DFT results

We ran GW (G0W0@PBE) on YAl3N4 in Pm-3m and found that its calculated band gap Eg is 2.57 eV.
We ran HSE06@PBE on wurtzite GaP in P63mc and found that its calculated band gap Eg is 2.03 eV. When GaP (P63mc) is measured, the band gap is 2.19 eV (nanostructure, film, 10 K, photoluminescence excitation).
We ran HSE06@PBE on a two-dimensional structure of ordered WSe0.5Te1.5 and found that its calculated band gap Eg is 1.58 eV.
We ran GW (G0W0@PBEsol) on BiSbSeTe2 in R3m (under biaxial strain of +1.5% in the (0001) plane) (remark: doubtful: the gap is so narrow that the bands may be crossed or inverted) and found that its calculated band gap Eg is 0.04 eV.